| formula | symmetry | system | method | result | experiment |
|---|---|---|---|---|---|
| Pt8Cu3AgGa4 | Immm, no. 71 | pressurized to 2.5 GPa | r²SCAN | longest Cu bond length in the first coordination shell 2.950 Å; (V − V_0)/V_0 -1.152 % | - |
| wurtzite-stannite Cu2CdGeS4 | Pmn21 | -1% biaxial strain in the (010) plane | PBEsol | V/N 19.2 Å^3/atom | unstrained Cu2CdGeS4 (Pmn21): volume 19.85 Å³/atom (diffraction) |